DFT results

Within GGA-PBE, Ba2 O6 Ti1 Zr1 [Amm2, orthorhombic] (+1% (100) biaxial strain) (remark: without LO-TO splitting) is found to have a top zone-centre optical mode of 692 cm⁻¹.
Within GGA-PBE, Au5 Cu3 Sn8 [C2/m, monoclinic] (remark: without LO-TO splitting) is found to have a top zone-centre optical mode of 189 cm⁻¹.
SnS [P4/nmm] was studied in rev-vdW-DF2 (remark: without LO-TO splitting), where its top zone-centre optical mode equals 196 cm⁻¹.
Au2 Hg1 Se4 Sn1 [I4̄2m, tetragonal] was studied in MACE-MPA-0 (machine-learned potential) (remark: without LO-TO splitting), where its top zone-centre optical mode equals 177 cm⁻¹.
Ge1 Si5 [P2/m, monoclinic] (at p = 1 GPa) was studied in Tersoff (force field) (remark: without LO-TO splitting), where its top zone-centre optical mode equals 537 cm⁻¹.
epsilon-InSe [P-6m2] (-2.4% biaxial strain in the (0001) plane) was studied in DFT-LDA (remark: without LO-TO splitting), where its top zone-centre optical mode equals 241 cm⁻¹. As measured, unstrained InSe (P-6m2) has a highest zone-centre phonon of 226 cm⁻¹ (Raman scattering).
Be3In [P-6m2] was studied in GGA-PBEsol (remark: without LO-TO splitting), where its top zone-centre optical mode equals 598 cm⁻¹.
Within GGA-PBEsol, O8 Si3 Sn1 [Cmmm, orthorhombic] (remark: without LO-TO splitting) is found to have a top zone-centre optical mode of 893 cm⁻¹.
YGaAlN3 [Cm] was studied in PET-OMat-S (machine-learned potential) (remark: without LO-TO splitting), where its top zone-centre optical mode equals 699 cm⁻¹.
Within SevenNet-0 (machine-learned potential), Al3 Co1 Ti1 W1 [Amm2, orthorhombic] (remark: doubtful: it relaxed to a cell whose proportions differ from the given one's by over 8%; without LO-TO splitting) is found to have a top zone-centre optical mode of 341 cm⁻¹.
Within GGA-PBEsol, NiAs-type SnCu [P6₃/mmc, hexagonal] (remark: without LO-TO splitting) is found to have a top zone-centre optical mode of 237 cm⁻¹.
Al1 As1 Ga3 Sb3 [R3m, rhombohedral] was studied in GGA-PBEsol (remark: without LO-TO splitting), where its top zone-centre optical mode equals 318 cm⁻¹.
Cs3 F6 Fe1 [Fm3̄m, cubic] was studied in GGA-PBE (remark: without LO-TO splitting), where its top zone-centre optical mode equals 480 cm⁻¹.
Al1 Ga1 N5 Sc3 [R3m, rhombohedral] was studied in GGA-PBE (remark: without LO-TO splitting), where its top zone-centre optical mode equals 687 cm⁻¹.
Cl6 Hf1 Nb1 [Fm3̄m, cubic] was studied in RPBE (remark: without LO-TO splitting), where its top zone-centre optical mode equals 367 cm⁻¹.
Ga1 In1 Se2 [R3m, rhombohedral] (constrained to the InGaS₂ lattice) was studied in PBE+D3(BJ) (remark: without LO-TO splitting), where its top zone-centre optical mode equals 287 cm⁻¹.
Within PET-OMat-S (machine-learned potential), C1 N1 Ti2 V2 [I4̄m2, tetragonal] (remark: without LO-TO splitting) is found to have a top zone-centre optical mode of 714 cm⁻¹.
Al2 Lu1 O6 Sc1 [I4̄2m, tetragonal] was studied in MACE-MPA-0 (machine-learned potential) (remark: without LO-TO splitting), where its top zone-centre optical mode equals 835 cm⁻¹.
L12 PtNi3 [Pm-3m] was studied in GGA-PBE (remark: without LO-TO splitting), where its top zone-centre optical mode equals 246 cm⁻¹.
As1 I1 Lu1 Rb1 [R3m, rhombohedral] was studied in MACE-MPA-0 (machine-learned potential) (remark: without LO-TO splitting), where its top zone-centre optical mode equals 159 cm⁻¹.
Within GGA-PBE, Ge1 Si2 Sn1 [P4̄m2, tetragonal] (+2.4% (001) biaxial strain) (remark: without LO-TO splitting) is found to have a top zone-centre optical mode of 353 cm⁻¹.
Within PET-MAD-S 1.6+D3(BJ) (machine-learned potential), 2H beta-GaSe (+0.8% (0001) biaxial strain) (remark: without LO-TO splitting) is found to have a top zone-centre optical mode of 300 cm⁻¹. Experiment gives unstrained GaSe (hexagonal layered (beta), P63/mmc) a highest zone-centre phonon of 306.4 cm⁻¹ (single crystal, Raman scattering).
Within GGA-PBEsol, Ba1 O2 S1 Ti1 [Pmm2, orthorhombic] (-2.4% biaxial strain in (010), no Poisson relaxation) (remark: without LO-TO splitting) is found to have a top zone-centre optical mode of 759 cm⁻¹.
Ge1 Hg1 N2 [P6̄m2, hexagonal] was studied in vdW-DF (remark: without LO-TO splitting), where its top zone-centre optical mode equals 475 cm⁻¹.
Within GGA-PBEsol, O6 Th1 Ti2 [C2/c, monoclinic] (-1% [010] uniaxial strain) (remark: without LO-TO splitting) is found to have a top zone-centre optical mode of 722 cm⁻¹. Experiment gives unstrained O6 Th1 Ti2 (brannerite (monoclinic), C2/m) a highest zone-centre phonon of 765 cm⁻¹ (ceramic, Raman spectroscopy).
Within PET-OMAD-S (machine-learned potential), rhombohedral LaGaO₃ [R3̄c, rhombohedral] (+0.75% (0001) biaxial strain) (remark: without LO-TO splitting) is found to have a top zone-centre optical mode of 646 cm⁻¹.
portlandite CaH₂O₂ (+1.5% biaxial strain in (0001), no Poisson relaxation) was studied in PBE+D3(BJ) (remark: without LO-TO splitting), where its top zone-centre optical mode equals 3717 cm⁻¹. As measured, unstrained CaH2O2 (portlandite, P-3m1) has a highest zone-centre phonon of 3640 cm⁻¹ (powder, FTIR transmittance in KBr pellet).
PbTiO3 [Amm2] was studied in GGA-PBEsol (remark: without LO-TO splitting), where its top zone-centre optical mode equals 577 cm⁻¹. In the lab, PbTiO3 (tetragonal, P4mm) shows a highest zone-centre phonon of 794 cm⁻¹ (single crystal, A1(LO3) mode, Raman).
Within GGA-PBEsol, sphalerite (ZnS) (remark: without LO-TO splitting) is found to have a top zone-centre optical mode of 281 cm⁻¹. When ZnS (F-43m) is measured, the highest zone-centre phonon is 277 cm⁻¹ (Raman scattering at room temperature).
beta1-Ni₃Si was studied in GGA-PBEsol (remark: without LO-TO splitting), where its top zone-centre optical mode equals 337 cm⁻¹.
Within SevenNet-l3i5 (machine-learned potential), TiHfNb3Ru5 [Pm] (remark: without LO-TO splitting) is found to have a top zone-centre optical mode of 203 cm⁻¹.
cubic BaSnO₃ (uniaxial ε_[111] = +1%, ε⊥ = 0) was studied in vdW-DF2 (remark: without LO-TO splitting), where its top zone-centre optical mode equals 516 cm⁻¹. Experiment gives BaSnO3 (cubic perovskite, Pm-3m) a highest zone-centre phonon of 723 cm⁻¹ (single crystal, LO3 mode, flux-grown, far-IR spectroscopy).